Relaxed structures from a DFT study of interstitial N in GeSe2 (I-42d)

They can include metastable forms and reference structures, such as a clean host or a free molecule. Learned potentials proposed many of the starting structures, and made any amorphous part.

A periodic cell (Ge16NSe32, charge -2, atomic moments summing to 0.6 μB), relaxed in r2SCAN+rVV10 with forces of up to 0.28 eV/Å left:
49
Lattice="-11.5864 0 0 0 -11.5864 0 -5.7932 -5.7932 9.6418" pbc="T T T"
Ge -11.523 -11.597 0.036
Ge -5.72 -5.794 0.029
Ge -5.861 -11.645 0.165
Se -7.214 -7.314 1.06
Se -10.182 -4.362 1.13
Se -10.12 -10.117 1.23
Se -4.425 -10.097 1.246
Se -1.461 -7.254 1.171
Se -4.416 -4.335 1.296
Se -1.322 -1.449 1.289
Se -7.276 -1.478 1.364
Ge -11.579 -8.649 2.418
Ge -5.897 -8.693 2.477
Ge -11.464 -2.894 2.507
Ge -5.876 -2.978 2.748
Se -7.575 -4.755 3.381
Se -4.068 -12.928 3.528
Se -10.033 -7.168 3.474
Se -13.081 -10.115 3.57
Se -4.392 -7.222 3.628
Se -12.976 -4.325 3.661
Se -10.036 -13.141 3.846
Se -7.234 -10.148 3.839
Ge -14.391 -14.386 4.817
Ge -2.936 -8.68 4.792
Ge -8.691 -3.304 4.823
Ge -8.752 -8.617 4.866
N -8.164 -11.982 5.56
Se -7.114 -13.461 5.862
Se -13.07 -7.229 5.989
Se -4.271 -4.287 5.993
Se -4.323 -10.128 6.05
Se -10.372 -9.735 6.139
Se -7.292 -7.241 6.143
Se -12.959 -13.045 6.164
Se -10.242 -4.499 6.195
Ge -8.877 -11.307 7.099
Ge -14.478 -5.775 7.226
Ge -14.457 -11.569 7.251
Ge -8.755 -5.862 7.391
Se -16.008 -12.963 8.391
Se -10.067 -12.947 8.374
Se -15.919 -7.239 8.397
Se -13.035 -15.988 8.496
Se -7.247 -15.982 8.521
Se -13.038 -10.154 8.506
Se -7.326 -10.036 8.452
Se -10.106 -7.28 8.722
Ge -5.909 -11.524 9.585

A periodic cell (Ge16NSe32, charge +2, atomic moments summing to 0.7 μB), relaxed in r2SCAN+rVV10 with forces of up to 0.10 eV/Å left:
49
Lattice="-11.5864 0 0 0 -11.5864 0 -5.7932 -5.7932 9.6418" pbc="T T T"
Ge -11.626 -11.495 0.16
Se -1.495 -7.326 1.083
Se -4.315 -10.139 1.207
Se -8.964 -10.019 1.185
Se -7.231 -7.224 1.198
Se -10.209 -4.35 1.214
Se -4.346 -4.355 1.209
Se -7.205 -1.446 1.199
N -10.752 -10.128 1.264
Se -1.469 -1.393 1.303
Ge -11.685 -8.773 2.314
Ge -5.762 -8.689 2.376
Ge -5.772 -2.915 2.443
Ge -11.626 -2.909 2.453
Se -10.099 -7.36 3.367
Se -7.375 -10.209 3.486
Se -10.149 -13.058 3.627
Se -4.355 -13.046 3.647
Se -13.072 -10.15 3.639
Se -7.248 -4.353 3.606
Se -4.414 -7.242 3.652
Se -13.045 -4.359 3.665
Ge -8.781 -8.708 4.814
Ge -2.917 -8.669 4.835
Ge -8.692 -2.913 4.822
Ge -2.922 -2.911 4.846
Se -7.253 -7.289 5.943
Se -13.073 -13.027 6.029
Se -7.264 -13.031 6.017
Se -10.197 -10.154 6.008
Se -10.107 -4.426 6.006
Se -4.356 -10.082 6.072
Se -13.067 -7.221 6.054
Se -4.389 -4.337 6.067
Ge -14.501 -11.571 7.24
Ge -8.712 -11.583 7.212
Ge -8.66 -5.853 7.229
Ge -14.504 -5.747 7.243
Se -12.935 -15.886 8.369
Se -7.239 -15.945 8.435
Se -10.161 -13.028 8.4
Se -13.045 -10.116 8.436
Se -7.275 -10.134 8.42
Se -10.129 -7.288 8.428
Se -15.943 -13.015 8.453
Se -15.805 -7.074 8.734
Ge -11.57 -11.555 9.597
Ge -5.837 -11.578 9.622
Ge -11.521 -5.812 9.631

A periodic cell (Ge16NSe32, atomic moments summing to 0.7 μB), relaxed in r2SCAN+rVV10 with forces of up to 0.15 eV/Å left:
49
Lattice="-11.5864 0 0 0 -11.5864 0 -5.7932 -5.7932 9.6418" pbc="T T T"
Ge -5.744 -5.81 0.049
Ge -0.146 -11.43 0.067
Se -4.344 -10.15 1.21
N -10.912 -10.104 1.157
Se -7.192 -7.276 1.237
Se -1.528 -7.237 1.181
Se -10.2 -4.352 1.194
Se -4.288 -4.341 1.21
Se -7.188 -1.456 1.179
Se -1.522 -1.446 1.179
Se -9.118 -10.232 1.392
Ge -11.732 -8.811 2.293
Ge -11.635 -2.871 2.369
Ge -5.742 -2.886 2.385
Ge -5.729 -8.686 2.462
Se -10.166 -7.443 3.445
Se -10.167 -13.016 3.548
Se -4.347 -13.017 3.63
Se -13.106 -10.188 3.647
Se -4.282 -7.228 3.639
Se -13.047 -4.311 3.616
Se -7.235 -4.31 3.558
Se -7.006 -10.147 3.834
Ge -8.704 -2.877 4.744
Ge -2.912 -14.467 4.83
Ge -8.691 -8.745 4.786
Ge -14.481 -8.695 4.882
Se -10.158 -4.348 5.908
Se -7.278 -13.035 5.989
Se -10.154 -10.159 6.002
Se -7.291 -7.232 5.974
Se -4.348 -4.331 6.035
Se -13.05 -13.042 6.054
Se -13.053 -7.234 6.088
Se -4.319 -10.113 6.154
Ge -8.72 -11.603 7.214
Ge -8.728 -5.77 7.161
Ge -14.474 -11.611 7.301
Ge -14.486 -5.741 7.266
Se -12.905 -15.894 8.312
Se -7.335 -15.865 8.369
Se -10.143 -13.051 8.429
Se -7.248 -10.169 8.396
Se -10.118 -7.233 8.4
Se -15.937 -13.059 8.488
Se -13.011 -10.182 8.494
Se -15.964 -7.043 8.596
Ge -5.834 -11.612 9.641
Ge -11.559 -5.788 9.606

A periodic cell (Ge16NSe32, charge +2, net moment 1 μB), relaxed in HSE06 with forces of up to 0.12 eV/Å left:
49
Lattice="-11.5864 0 0 0 -11.5864 0 -5.7932 -5.7932 9.6418" pbc="T T T"
Ge -11.628 -11.388 0.1
Ge -0.141 -5.865 0.117
Se -9.332 -9.192 0.843
Se -7.147 -1.462 1.141
Se -4.314 -10.144 1.158
N -10.899 -9.948 1.195
Se -1.656 -7.302 1.227
Se -10.259 -4.394 1.22
Se -4.273 -4.32 1.192
Se -1.436 -1.336 1.229
Se -7.108 -7.116 1.276
Ge -5.795 -8.767 2.341
Ge -11.882 -8.816 2.41
Ge -11.636 -2.865 2.405
Ge -5.73 -2.889 2.391
Se -7.627 -10.139 3.133
Se -10.291 -7.381 3.438
Se -7.233 -4.304 3.532
Se -10.157 -13.053 3.585
Se -4.352 -13.03 3.641
Se -13.054 -4.299 3.624
Se -13.147 -10.261 3.735
Se -4.459 -7.43 3.756
Ge -8.796 -8.728 4.715
Ge -2.933 -14.484 4.826
Ge -8.692 -2.909 4.752
Ge -14.562 -8.81 4.966
Se -7.268 -7.315 5.842
Se -7.28 -13.029 5.943
Se -10.103 -4.451 5.894
Se -10.159 -10.168 5.977
Se -4.359 -4.354 6.029
Se -13.077 -13.11 6.107
Se -13.115 -7.291 6.067
Se -4.388 -10.22 6.245
Ge -8.66 -5.868 7.123
Ge -8.699 -11.609 7.166
Ge -14.481 -5.741 7.232
Ge -14.465 -11.679 7.347
Se -12.863 -15.928 8.312
Se -7.276 -15.949 8.33
Se -10.174 -13.011 8.354
Se -7.216 -10.229 8.399
Se -10.097 -7.274 8.359
Se -16.043 -13.151 8.532
Se -13.098 -10.177 8.526
Se -15.804 -6.982 8.749
Ge -11.491 -11.52 9.608
Ge -11.488 -5.838 9.591

A periodic cell (Ge16NSe32, charge +1), relaxed in HSE06 with forces of up to 0.35 eV/Å left:
49
Lattice="-11.5864 0 0 0 -11.5864 0 -5.7932 -5.7932 9.6418" pbc="T T T"
Ge -0.048 -5.812 0.028
Ge -11.574 -11.443 0.257
Se -7.2 -7.163 1.139
Se -7.153 -1.475 1.148
Se -4.353 -10.179 1.189
Se -9.022 -9.782 1.198
Se -1.514 -7.297 1.153
Se -10.201 -4.373 1.228
Se -4.282 -4.326 1.183
Se -1.423 -1.425 1.287
N -10.802 -10.104 1.387
Ge -5.815 -8.706 2.26
Ge -11.741 -8.785 2.373
Ge -5.724 -2.898 2.384
Ge -11.598 -2.916 2.456
Se -7.63 -10.169 3.272
Se -10.28 -7.318 3.519
Se -10.134 -13.085 3.649
Se -4.33 -13.06 3.637
Se -13.146 -10.171 3.649
Se -7.203 -4.313 3.559
Se -4.519 -7.355 3.676
Se -13.019 -4.342 3.679
Ge -8.869 -8.668 4.814
Ge -8.612 -2.893 4.801
Ge -2.911 -2.916 4.845
Ge -2.991 -8.736 4.858
Se -7.263 -7.329 5.915
Se -7.218 -12.974 5.971
Se -10.185 -10.177 6.033
Se -13.161 -7.262 6.03
Se -9.991 -4.387 6.017
Se -13.084 -13.048 6.054
Se -4.384 -10.149 6.124
Se -4.354 -4.344 6.06
Ge -8.677 -11.59 7.204
Ge -8.586 -5.844 7.237
Ge -14.503 -11.61 7.274
Ge -14.483 -5.738 7.268
Se -12.797 -15.955 8.216
Se -10.146 -13.005 8.381
Se -7.251 -10.169 8.436
Se -10.028 -7.276 8.433
Se -7.209 -15.957 8.489
Se -15.965 -13.028 8.476
Se -13.052 -10.155 8.45
Se -15.812 -7.013 8.758
Ge -11.515 -11.528 9.605
Ge -11.517 -5.848 9.561

A periodic cell (Ge16NSe32, net moment 1 μB), relaxed in HSE06 with forces of up to 0.27 eV/Å left:
49
Lattice="-11.5864 0 0 0 -11.5864 0 -5.7932 -5.7932 9.6418" pbc="T T T"
Ge -5.746 -5.792 0.041
Ge -0.043 -5.835 0.032
Ge -0.138 -11.458 0.128
Se -9.15 -9.978 0.969
N -10.918 -10.159 1.247
Se -4.356 -10.131 1.21
Se -1.496 -7.278 1.212
Se -7.183 -7.244 1.226
Se -10.217 -4.357 1.209
Se -4.306 -4.309 1.185
Se -1.512 -1.472 1.207
Se -7.185 -1.426 1.169
Ge -11.723 -8.853 2.347
Ge -5.769 -8.695 2.447
Ge -11.628 -2.882 2.401
Ge -5.753 -2.869 2.374
Se -10.176 -7.464 3.471
Se -7.228 -4.286 3.548
Se -10.151 -13.034 3.559
Se -4.322 -7.263 3.644
Se -4.363 -13.04 3.651
Se -13.126 -10.185 3.685
Se -7.108 -10.151 3.747
Se -13.039 -4.3 3.653
Ge -8.693 -2.883 4.75
Ge -2.923 -14.477 4.846
Ge -8.698 -8.751 4.797
Ge -14.516 -8.704 4.888
Se -10.109 -4.368 5.918
Se -7.285 -13.037 5.986
Se -10.133 -10.166 6.023
Se -7.284 -7.242 5.951
Se -13.081 -13.036 6.054
Se -4.343 -10.123 6.143
Se -13.09 -7.247 6.075
Se -4.34 -4.34 6.058
Ge -8.709 -11.614 7.223
Ge -8.689 -5.787 7.17
Ge -14.483 -11.591 7.292
Ge -14.472 -5.74 7.28
Se -12.796 -15.94 8.229
Se -7.31 -15.906 8.405
Se -10.138 -13.03 8.448
Se -7.252 -10.204 8.433
Se -10.072 -7.226 8.423
Se -15.944 -13.024 8.476
Se -13.023 -10.179 8.494
Se -15.934 -7.018 8.642
Ge -11.524 -5.798 9.609

A periodic cell (Ge16NSe32, charge -1), relaxed in HSE06 with forces of up to 0.17 eV/Å left:
49
Lattice="-11.5864 0 0 0 -11.5864 0 -5.7932 -5.7932 9.6418" pbc="T T T"
Ge -5.795 -5.859 0.05
Ge -11.613 -11.312 0.185
Se -1.637 -7.28 0.975
Se -4.298 -10.16 1.113
Se -10.329 -4.391 1.127
Se -7.163 -1.483 1.146
N -10.846 -9.935 1.188
Se -7.203 -7.38 1.208
Se -4.338 -4.387 1.192
Se -1.462 -1.374 1.198
Se -9.138 -10.221 2.03
Ge -11.819 -8.715 2.213
Ge -5.684 -8.742 2.414
Ge -11.694 -2.912 2.362
Ge -5.776 -2.932 2.373
Se -10.155 -13.156 3.529
Se -10.468 -7.317 3.52
Se -7.233 -4.381 3.54
Se -4.375 -13.087 3.621
Se -13.166 -10.125 3.574
Se -4.27 -7.237 3.579
Se -13.092 -4.352 3.612
Se -6.818 -10.188 3.859
Ge -8.987 -9.045 4.244
Ge -8.715 -2.985 4.742
Ge -2.937 -2.925 4.829
Ge -14.503 -8.68 4.857
Se -7.52 -7.483 5.694
Se -7.34 -13.059 5.929
Se -10.276 -10.261 5.862
Se -13.1 -13.048 6.014
Se -10.098 -4.419 5.988
Se -13.106 -7.248 6.111
Se -4.348 -4.37 6.051
Se -4.317 -10.085 6.156
Ge -8.797 -11.597 7.088
Ge -8.631 -5.956 7.069
Ge -14.494 -11.608 7.272
Ge -14.493 -5.755 7.308
Se -7.283 -16 8.325
Se -7.294 -10.181 8.253
Se -12.94 -15.925 8.362
Se -15.963 -13.047 8.437
Se -10.183 -13.019 8.373
Se -10.119 -7.26 8.378
Se -13.046 -10.219 8.509
Se -15.901 -6.992 8.741
Ge -5.928 -11.627 9.525
Ge -11.535 -5.811 9.581

A periodic cell (Ge16NSe32, charge -2, net moment 1 μB), relaxed in HSE06 with forces of up to 0.21 eV/Å left:
49
Lattice="-11.5864 0 0 0 -11.5864 0 -5.7932 -5.7932 9.6418" pbc="T T T"
Ge -5.754 -11.594 0.018
Ge -5.816 -5.818 0.013
Ge -11.359 -11.79 0.593
Se -9.862 -9.616 1.041
Se -7.259 -7.304 1.161
Se -1.385 -7.225 1.214
Se -10.181 -4.498 1.226
Se -4.392 -4.343 1.196
Se -1.485 -1.913 1.208
Se -7.19 -1.431 1.232
Se -4.38 -10.121 1.252
Ge -5.811 -8.668 2.443
Ge -11.407 -8.582 2.388
Ge -5.839 -2.935 2.43
Ge -11.656 -3.15 2.543
Se -10.134 -12.051 2.798
Se -7.414 -4.296 3.533
N -10.486 -13.762 3.627
Se -12.853 -10.094 3.556
Se -4.296 -7.227 3.553
Se -4.375 -13.184 3.71
Se -7.23 -10.055 3.716
Se -10.177 -7.149 3.821
Se -13.091 -4.574 3.792
Ge -9.087 -2.923 4.602
Ge -14.398 -8.696 4.699
Ge -8.691 -8.61 4.905
Ge -14.494 -3.041 4.883
Se -7.58 -13.025 5.672
Se -4.267 -10.14 5.883
Se -13.055 -13.071 5.955
Se -13.071 -7.286 6.047
Se -10.167 -10.023 6.116
Se -7.242 -7.22 6.117
Se -10.179 -4.384 6.072
Se -4.338 -4.397 6.182
Ge -14.48 -11.595 7.134
Ge -8.772 -11.615 7.14
Ge -14.529 -5.928 7.346
Ge -8.59 -5.68 7.342
Se -15.985 -13.019 8.249
Se -7.254 -10.24 8.308
Se -13.038 -16.018 8.445
Se -10.145 -13.023 8.444
Se -13.062 -10.204 8.425
Se -10.101 -7.175 8.431
Se -15.883 -7.337 8.573
Se -7.154 -16.105 8.689
Ge -5.802 -11.628 9.561

A periodic cell (Ge16NSe32, charge -3), relaxed in HSE06 with forces of up to 0.11 eV/Å left:
49
Lattice="-11.5864 0 0 0 -11.5864 0 -5.7932 -5.7932 9.6418" pbc="T T T"
Ge -5.779 -0.018 0.004
Ge -5.796 -5.842 0.068
Ge -11.458 -11.605 0.691
Se -9.616 -9.519 1.148
Se -7.32 -7.354 1.138
Se -1.306 -7.294 1.208
Se -10.163 -4.524 1.23
Se -4.363 -4.28 1.161
Se -1.506 -1.93 1.201
Se -4.41 -10.129 1.255
Se -7.209 -1.424 1.251
Ge -5.857 -8.691 2.447
Ge -11.271 -8.582 2.399
Ge -5.83 -2.925 2.427
Ge -11.665 -3.148 2.514
Se -10.094 -12.056 2.831
Se -12.794 -10.096 3.509
Se -4.296 -7.253 3.504
Se -7.385 -4.315 3.525
N -10.451 -2.221 3.563
Se -4.374 -13.173 3.719
Se -7.182 -10.067 3.831
Se -13.104 -4.588 3.771
Se -10.181 -7.137 3.921
Ge -9.101 -2.953 4.576
Ge -14.362 -8.702 4.654
Ge -14.501 -3.06 4.873
Ge -8.678 -8.611 4.959
Se -7.594 -13.062 5.661
Se -4.221 -10.157 5.851
Se -13.038 -13.106 5.954
Se -13.085 -7.299 6.049
Se -10.268 -4.398 5.963
Se -10.147 -10.036 6.17
Se -7.266 -7.196 6.18
Se -4.358 -4.401 6.17
Ge -14.448 -11.606 7.124
Ge -8.764 -11.66 7.161
Ge -8.675 -5.617 7.301
Ge -14.581 -5.962 7.354
Se -15.988 -13.027 8.201
Se -7.245 -10.266 8.314
Se -13.043 -16.046 8.396
Se -13.033 -10.23 8.426
Se -10.134 -7.171 8.4
Se -10.108 -13.058 8.502
Se -7.399 -15.889 8.567
Se -15.974 -7.265 8.607
Ge -5.775 -11.645 9.557

A periodic cell (Ge16NSe32, charge +3), relaxed in HSE06:
49
Lattice="-11.5864 0 0 0 -11.5864 0 -5.7932 -5.7932 9.6418" pbc="T T T"
Ge -0.028 -11.409 0.018
Ge -0.167 -5.826 0.126
Se -9.351 -9.076 1.018
Se -4.282 -10.152 1.13
N -10.911 -9.954 1.147
Se -1.723 -7.255 1.231
Se -10.28 -4.356 1.204
Se -4.27 -4.323 1.216
Se -7.164 -1.464 1.178
Se -1.439 -1.269 1.233
Se -7.069 -7.136 1.339
Ge -12.022 -8.88 2.299
Ge -5.708 -8.779 2.366
Ge -5.744 -2.895 2.413
Ge -11.653 -2.82 2.396
Se -10.033 -7.583 2.988
Se -7.469 -10.205 3.211
Se -10.154 -13.039 3.582
Se -4.352 -13.03 3.635
Se -13.058 -4.264 3.609
Se -7.234 -4.326 3.553
Se -13.113 -10.276 3.779
Se -4.415 -7.418 3.785
Ge -8.659 -8.8 4.733
Ge -8.72 -2.93 4.74
Ge -2.939 -14.472 4.833
Ge -14.532 -8.792 5
Se -7.278 -7.271 5.842
Se -7.318 -13.045 5.95
Se -10.157 -10.122 5.939
Se -10.147 -4.487 5.851
Se -4.36 -4.363 6.013
Se -13.07 -13.124 6.135
Se -13.076 -7.291 6.104
Se -4.361 -10.217 6.264
Ge -8.711 -5.849 7.141
Ge -8.734 -11.616 7.153
Ge -14.497 -5.749 7.233
Ge -14.43 -11.668 7.365
Se -7.275 -15.93 8.291
Se -10.217 -13.004 8.339
Se -7.234 -10.238 8.367
Se -10.167 -7.245 8.359
Se -13.046 -15.901 8.477
Se -16.012 -13.146 8.625
Se -13.1 -10.159 8.562
Se -15.85 -7.053 8.662
Ge -11.489 -11.505 9.625
Ge -11.539 -5.813 9.624

A periodic cell (Ge16NSe32, charge +3), relaxed in DD-RSH-CAM:
49
Lattice="-11.5864 0 0 0 -11.5864 0 -5.7932 -5.7932 9.6418" pbc="T T T"
Ge -0.025 -11.396 0.021
Ge -0.181 -5.823 0.129
Se -9.384 -9.067 1.03
Se -4.293 -10.163 1.129
N -10.933 -9.945 1.147
Se -1.738 -7.249 1.234
Se -10.292 -4.354 1.202
Se -4.271 -4.322 1.211
Se -7.155 -1.466 1.172
Se -1.43 -1.26 1.238
Se -7.065 -7.143 1.337
Ge -12.049 -8.893 2.286
Ge -5.706 -8.784 2.367
Ge -5.738 -2.892 2.411
Ge -11.647 -2.811 2.402
Se -10.047 -7.599 2.971
Se -7.472 -10.203 3.211
Se -10.143 -13.034 3.582
Se -4.347 -13.029 3.634
Se -13.049 -4.258 3.61
Se -7.225 -4.325 3.551
Se -13.123 -10.284 3.777
Se -4.421 -7.428 3.793
Ge -8.651 -8.802 4.736
Ge -8.706 -2.924 4.736
Ge -2.941 -14.476 4.831
Ge -14.538 -8.803 5.002
Se -7.286 -7.256 5.831
Se -7.316 -13.03 5.945
Se -10.15 -10.12 5.938
Se -10.133 -4.466 5.859
Se -4.349 -4.373 6.01
Se -13.079 -13.132 6.143
Se -13.082 -7.307 6.103
Se -4.36 -10.23 6.271
Ge -8.71 -5.842 7.146
Ge -8.734 -11.616 7.156
Ge -14.479 -5.748 7.236
Ge -14.427 -11.671 7.375
Se -7.275 -15.923 8.293
Se -10.22 -13.006 8.333
Se -7.238 -10.232 8.367
Se -10.15 -7.254 8.358
Se -13.016 -15.906 8.455
Se -16.017 -13.148 8.642
Se -13.099 -10.164 8.57
Se -15.846 -7.035 8.667
Ge -11.486 -11.51 9.626
Ge -11.536 -5.822 9.604

A periodic cell (Ge16NSe32, charge +2, net moment 1 μB), relaxed in DD-RSH-CAM with forces of up to 0.13 eV/Å left:
49
Lattice="-11.5864 0 0 0 -11.5864 0 -5.7932 -5.7932 9.6418" pbc="T T T"
Ge -11.618 -11.371 0.107
Ge -0.143 -5.862 0.123
Se -9.341 -9.177 0.85
Se -7.148 -1.469 1.138
Se -4.313 -10.151 1.166
N -10.896 -9.939 1.194
Se -1.651 -7.306 1.227
Se -10.256 -4.394 1.222
Se -4.272 -4.32 1.194
Se -1.427 -1.319 1.234
Se -7.106 -7.113 1.273
Ge -5.798 -8.767 2.332
Ge -11.878 -8.823 2.402
Ge -11.634 -2.861 2.4
Ge -5.734 -2.894 2.389
Se -7.642 -10.127 3.12
Se -10.301 -7.382 3.434
Se -7.231 -4.306 3.537
Se -10.15 -13.061 3.583
Se -4.351 -13.04 3.638
Se -13.052 -4.291 3.618
Se -13.146 -10.264 3.728
Se -4.463 -7.442 3.756
Ge -8.809 -8.725 4.716
Ge -8.683 -2.906 4.756
Ge -2.931 -2.899 4.827
Ge -14.557 -8.812 4.962
Se -7.278 -7.322 5.846
Se -7.272 -13.025 5.946
Se -10.092 -4.44 5.903
Se -10.163 -10.171 5.976
Se -4.358 -4.357 6.025
Se -13.074 -13.117 6.11
Se -13.117 -7.294 6.071
Se -4.381 -10.228 6.236
Ge -8.657 -5.863 7.128
Ge -8.7 -11.611 7.162
Ge -14.486 -5.745 7.23
Ge -14.464 -11.687 7.343
Se -12.877 -15.937 8.322
Se -7.266 -15.945 8.329
Se -10.175 -13.006 8.354
Se -7.216 -10.238 8.397
Se -10.098 -7.264 8.361
Se -16.046 -13.15 8.54
Se -13.098 -10.187 8.519
Se -15.81 -6.977 8.75
Ge -11.49 -11.518 9.609
Ge -11.492 -5.837 9.598

A periodic cell (Ge16NSe32, charge +1), relaxed in DD-RSH-CAM with forces of up to 0.34 eV/Å left:
49
Lattice="-11.5864 0 0 0 -11.5864 0 -5.7932 -5.7932 9.6418" pbc="T T T"
Ge -0.042 -5.81 0.016
Ge -11.566 -11.43 0.266
Se -1.501 -7.301 1.14
Se -7.203 -7.158 1.139
Se -7.16 -1.472 1.147
Se -4.357 -10.184 1.203
Se -9.029 -9.794 1.199
Se -10.207 -4.371 1.227
Se -4.295 -4.332 1.189
Se -1.409 -1.412 1.299
N -10.8 -10.101 1.384
Ge -5.828 -8.708 2.256
Ge -11.733 -8.793 2.359
Ge -5.733 -2.896 2.382
Ge -11.596 -2.916 2.462
Se -7.644 -10.173 3.266
Se -10.277 -7.321 3.502
Se -4.333 -13.065 3.629
Se -13.148 -10.172 3.633
Se -7.201 -4.316 3.563
Se -10.133 -13.087 3.655
Se -4.514 -7.374 3.667
Se -13.019 -4.345 3.675
Ge -8.878 -8.665 4.809
Ge -8.61 -2.896 4.803
Ge -2.907 -2.912 4.836
Ge -2.978 -8.736 4.854
Se -7.279 -7.339 5.924
Se -7.228 -12.972 5.979
Se -10.178 -10.175 6.038
Se -13.155 -7.264 6.031
Se -9.989 -4.384 6.024
Se -13.085 -13.059 6.066
Se -4.372 -10.146 6.122
Se -4.343 -4.337 6.057
Ge -8.68 -11.589 7.216
Ge -8.583 -5.838 7.246
Ge -14.496 -11.608 7.275
Ge -14.483 -5.742 7.261
Se -12.809 -15.964 8.226
Se -10.148 -13.006 8.39
Se -7.25 -10.164 8.435
Se -13.048 -10.143 8.442
Se -10.024 -7.269 8.437
Se -7.212 -15.949 8.501
Se -15.965 -13.028 8.462
Se -15.811 -7.004 8.762
Ge -11.523 -11.527 9.601
Ge -11.518 -5.848 9.566

A periodic cell (Ge16NSe32, net moment 1 μB), relaxed in DD-RSH-CAM with forces of up to 0.15 eV/Å left:
49
Lattice="-11.5864 0 0 0 -11.5864 0 -5.7932 -5.7932 9.6418" pbc="T T T"
Ge -5.746 -5.79 0.038
Ge -0.042 -5.832 0.033
Ge -0.137 -11.451 0.134
Se -9.174 -9.974 0.966
N -10.935 -10.161 1.248
Se -4.359 -10.13 1.212
Se -1.491 -7.283 1.206
Se -7.174 -7.241 1.23
Se -10.218 -4.357 1.214
Se -4.309 -4.313 1.19
Se -1.508 -1.465 1.212
Se -7.179 -1.427 1.164
Ge -11.723 -8.861 2.339
Ge -11.628 -2.881 2.402
Ge -5.755 -2.871 2.374
Ge -5.767 -8.694 2.45
Se -10.18 -7.474 3.466
Se -10.149 -13.038 3.559
Se -4.361 -13.044 3.646
Se -4.32 -7.263 3.644
Se -7.229 -4.282 3.553
Se -13.126 -10.179 3.687
Se -7.11 -10.15 3.743
Se -13.041 -4.298 3.652
Ge -2.921 -14.475 4.846
Ge -8.696 -8.749 4.795
Ge -8.692 -2.88 4.755
Ge -14.514 -8.7 4.891
Se -7.282 -7.242 5.948
Se -10.103 -4.368 5.921
Se -7.285 -13.037 5.994
Se -10.129 -10.166 6.019
Se -13.079 -13.036 6.054
Se -4.339 -10.125 6.136
Se -13.09 -7.249 6.084
Se -4.337 -4.336 6.058
Ge -8.71 -11.613 7.224
Ge -8.688 -5.793 7.168
Ge -14.484 -11.593 7.289
Ge -14.474 -5.739 7.281
Se -12.799 -15.944 8.233
Se -7.307 -15.912 8.399
Se -10.14 -13.029 8.448
Se -7.253 -10.206 8.433
Se -10.071 -7.227 8.424
Se -15.946 -13.02 8.476
Se -13.024 -10.184 8.49
Se -15.94 -7.009 8.642
Ge -11.521 -5.797 9.607

A periodic cell (Ge16NSe32, charge -1), relaxed in DD-RSH-CAM with forces of up to 0.16 eV/Å left:
49
Lattice="-11.5864 0 0 0 -11.5864 0 -5.7932 -5.7932 9.6418" pbc="T T T"
Ge -5.793 -5.856 0.047
Ge -11.609 -11.306 0.191
Se -1.633 -7.284 0.972
Se -4.301 -10.161 1.115
Se -10.334 -4.388 1.131
Se -7.161 -1.479 1.148
N -10.851 -9.935 1.192
Se -7.198 -7.375 1.205
Se -4.339 -4.388 1.196
Se -1.456 -1.366 1.202
Se -9.151 -10.224 2.032
Ge -11.818 -8.72 2.209
Ge -5.686 -8.741 2.411
Ge -11.696 -2.91 2.364
Ge -5.78 -2.933 2.372
Se -10.154 -13.166 3.534
Se -10.471 -7.322 3.516
Se -7.234 -4.381 3.541
Se -4.374 -13.092 3.616
Se -13.165 -10.122 3.576
Se -4.275 -7.241 3.579
Se -13.095 -4.35 3.608
Se -6.827 -10.185 3.85
Ge -8.99 -9.045 4.241
Ge -8.71 -2.986 4.748
Ge -2.934 -2.922 4.827
Ge -14.503 -8.678 4.856
Se -7.519 -7.484 5.694
Se -7.338 -13.06 5.935
Se -10.276 -10.26 5.861
Se -13.102 -13.048 6.017
Se -10.091 -4.419 5.991
Se -4.34 -4.368 6.05
Se -13.109 -7.249 6.114
Se -4.314 -10.085 6.151
Ge -8.798 -11.595 7.084
Ge -8.629 -5.96 7.071
Ge -14.498 -11.609 7.271
Ge -14.491 -5.754 7.31
Se -7.279 -16.004 8.324
Se -7.295 -10.188 8.253
Se -12.936 -15.927 8.36
Se -15.967 -13.045 8.435
Se -10.184 -13.014 8.371
Se -10.119 -7.258 8.38
Se -13.047 -10.224 8.505
Se -15.898 -6.984 8.746
Ge -5.928 -11.626 9.527
Ge -11.534 -5.81 9.581

A periodic cell (Ge16NSe32, charge -2, net moment 1 μB), relaxed in DD-RSH-CAM with forces of up to 0.20 eV/Å left:
49
Lattice="-11.5864 0 0 0 -11.5864 0 -5.7932 -5.7932 9.6418" pbc="T T T"
Ge -5.751 -11.592 0.015
Ge -5.814 -5.817 0.013
Ge -11.357 -11.792 0.605
Se -9.865 -9.621 1.048
Se -7.253 -7.299 1.165
Se -1.381 -7.225 1.21
Se -10.182 -4.502 1.229
Se -4.393 -4.347 1.2
Se -1.477 -1.916 1.208
Se -7.185 -1.429 1.226
Se -4.382 -10.121 1.254
Ge -5.812 -8.668 2.444
Ge -11.411 -8.583 2.389
Ge -5.842 -2.936 2.425
Ge -11.649 -3.149 2.546
Se -10.13 -12.065 2.799
Se -7.421 -4.287 3.53
Se -12.862 -10.09 3.557
Se -4.296 -7.231 3.553
N -10.484 -2.18 3.622
Se -4.375 -13.193 3.705
Se -7.231 -10.051 3.717
Se -10.179 -7.153 3.819
Se -13.086 -4.57 3.794
Ge -9.093 -2.918 4.597
Ge -14.398 -8.692 4.704
Ge -8.69 -8.606 4.905
Ge -14.493 -3.042 4.883
Se -7.585 -13.023 5.669
Se -4.263 -10.139 5.883
Se -13.057 -13.074 5.96
Se -10.165 -10.019 6.114
Se -13.075 -7.285 6.053
Se -7.243 -7.22 6.119
Se -10.179 -4.381 6.069
Se -4.334 -4.397 6.181
Ge -14.481 -11.597 7.133
Ge -8.775 -11.613 7.136
Ge -8.591 -5.678 7.34
Ge -14.531 -5.926 7.35
Se -15.985 -13.016 8.252
Se -7.255 -10.243 8.302
Se -13.036 -16.019 8.443
Se -10.146 -13.019 8.443
Se -13.061 -10.21 8.421
Se -10.102 -7.172 8.427
Se -15.885 -7.331 8.58
Se -7.152 -16.115 8.691
Ge -5.803 -11.625 9.559
